DFT results

* Rb2GeF2Cl4 (C2/m): HSE06 (remark: without LO-TO splitting) highest Γ-point phonon frequency 602 cm-1
* Pb1 Si2 Sn1 Te6 (P312, No. 149): LDA minimum optical phonon frequency ω_min at the Γ point (imaginary modes negative) 20.81 cm-1
* Lu2PdZnO6 (R-3): MACE-MPA-0 (machine-learned potential) volume 12.2 Å^3/atom
* MoS2 (R-3m), on the lattice of HfS2: HISS magnetic moment per atom 0.67 Bohr magnetons per atom
* Nb2 Ni1 Pt1 (P4/mmm, No. 123): HSEsol+SOC (remark: doubtful) average Fermi velocity 5.583 10⁵ m/s
* YRhPtPd (Pmmm), on the lattice of ScRhPtPd: HSEsol+SOC calculated bandgap energy 0.00 eV
* F6 Hg1 Li2 Mg1 (R3, No. 146), +3% [0001] uniaxial strain, lateral dimensions fixed: MACE-MPA-0 (machine-learned potential) strain-induced change in total energy 2.132 meV/atom, stress along the uniaxial loading direction (positive for tension) 1.762 GPa
* Al3 V1 Zr2 (R-3m, No. 166), +2.4% uniaxial deformation along [0001]: PBEsol magnetic moment per atom 0.07 Bohr magnetons per atom
* CuAg2C3N3S3 (Cm), +1.2% biaxial strain in the (001) plane: BEEF-vdW strain-induced change in total energy 0.484 meV/atom, ⟨σ_∥⟩ (tension positive) 0.392 GPa
* Al3 Rh2 Ti1 (P4/mmm, No. 123), -0.75% isotropic strain within the (001) plane: PET-OMat-S (machine-learned potential) strain-induced change in total energy 1.176 meV/atom, ⟨σ_∥⟩ (tension positive) -1.747 GPa
* Bi1 Li1 S1 Se1 (R3m, No. 160): evGW0@r2SCAN calculated bandgap energy 1.96 eV
* Co2 Nb1 Ru1 (P4/mmm, No. 123): PET-OMat-S (machine-learned potential) volume 13.0 Å^3/atom
* Mo2 O8 Zr1 (Pmn2_1, No. 31), -1% uniaxial deformation along [001]: r2SCAN+SOC (remark: doubtful: the cell isn't fully relaxed) volume 18.1 Å^3/atom; vs measured: unstrained Mo2 O8 Zr1 (Pmn21): volume 17.87 Å³/atom (diffraction)
* Ba2Al3Si (P-6m2): PET-OMAD-S (machine-learned potential) B_0 40 GPa
* Eu1 Mn2 Sb2 (P3m1, No. 156): vdW-DF2 DOS within ~0.2 eV of E_F 1.089 states/eV per atom, spin polarisation near the Fermi level 69.33 %, maximum local spin moment 6.599 μB
* ordered ZnS0.5Te0.5 (P3m1, No. 156), +1% uniaxial deformation along [11-20]: Stillinger-Weber (force field) strain-induced change in total energy 0.889 meV/atom, stress along the uniaxial loading direction (positive for tension) 1.144 GPa
* Al3 Ni2 (Immm, No. 71): r²SCAN DOS within ~0.2 eV of E_F 0.416 states/eV per atom
* PdPtSi2 (Pmc21), on the lattice of CoPtSi2: r²SCAN resistivity ρ at 300 K 14.0 μΩ cm
* L12 Pd3Sn (Pm-3m), -1.5% biaxial strain in the (111) plane: PET-OMAD-S (machine-learned potential) strain-induced change in total energy 6.657 meV/atom, ⟨σ_∥⟩ (tension positive) -4.676 GPa
* Ba1 Ir1 (R-3m, No. 166), at 2 GPa: r²SCAN (remark: doubtful: the run may have ended in a false, metastable or unconverged electronic or spin state) volume 33.4 Å^3/atom
* Al5 Cu4 Pt1 (P4/mmm, No. 123), fixed Ir4PtAl5 cell: LDA DOS within ~0.2 eV of E_F 0.313 states/eV per atom
* Ca2BN2I (R-3m): LDA volume 18.9 Å^3/atom
* B19 MoPt: LDA (remark: without LO-TO splitting) highest Γ-point phonon frequency 236 cm-1
* In2 S8 Zn5 (I-4m2, No. 119): PBEsol volume 21.1 Å^3/atom